Calculations on ordered Mg$_{0.75}$Cd$_{0.25}$ (space group P6$_{3}$/mmc) with revPBE+D3 yield an atomic volume of 20.2 Å3/atom.

With HSE06+D3, we obtain for BaLa2ZnO5 (space group I4/mcm) a calculated E$_{g}$ of 4.62 eV. Measurements on it find an optical gap of 4.7 eV (roughly, from a Tauc plot for an indirect gap, at an unstated temperature, by diffuse reflectance, on a powder).

Calculations on rock salt CdO with r²SCAN+D4 yield a static ε$_{r}$ of 16.9. Experimentally, it has a static permittivity of 21.9 (300 K, infrared reflectivity).

Calculations on Sr(NO$_{3}$)$_{2}$ (space group Pa$\bar{3}$) with vdW-DF-cx yield an a of 7.770 Å. As measured, it has a = 7.826 Å (cubic).

With r²SCAN+rVV10, we obtain for BaMn$_{2}$As$_{2}$ (space group I4/mmm) an atomic volume of 22.9 Å3/atom.

With PBE0, we obtain for brucite Mg(OH)2 (space group P-3m1) (remark: without LO-TO splitting) a top zone-centre optical mode of 3903 cm^-1. Experimentally, Mg(OH)2 (P-3m1) has a highest zone-centre phonon of 3696 cm⁻¹ (brucite, powder, FTIR).

With HSE06, we obtain for hexagonal close-packed Lu a second-order elastic constant C$_{33}$ of 113 GPa, a second-order elastic constant C$_{44}$ of 37.4 GPa and a second-order elastic constant C$_{66}$ of 32.7 GPa. Experimentally, it has a C33 of 80.9 GPa (single crystal), a C44 of 26.79 GPa (hcp, single crystal, 300 K) and a C66 of 28.5 GPa (hcp, single crystal, 147.4 K).

Calculations on Mn5Si3-type Zr5Si3 (space group P63/mcm) with r2SCAN yield a cell length c of 5.572 Å. Experiment gives it c = 5.558 Å.

Calculations on rock salt ScN (space group Fm$\bar{3}$m) with PBE0 yield a calculated E$_{g}$ of 1.55 eV. As measured, ScN (Fm-3m) has a band gap of 0.9 eV.

Calculations on TiP-type MoC with vdW-DF3-opt2 yield an atomic volume of 10.4 Å3/atom.

Calculations on BiCuOSe (space group P4/nmm) (on the r2SCAN structure) with HSE06 yield a calculated E$_{g}$ of 1.11 eV. In the lab, it shows a band gap of 0.8 eV (tetragonal ZrCuSiAs type, powder, 300 K, UV-Vis diffuse reflectance).

Calculations on layered perovskite Sr$_{2}$RuO$_{4}$ (space group I4/mmm) with vdW-DF2 yield an a of 3.961 Å and a cell length c of 13.133 Å. When it is measured, a = 3.863, c = 12.718 Å (5 K, neutron powder diffraction).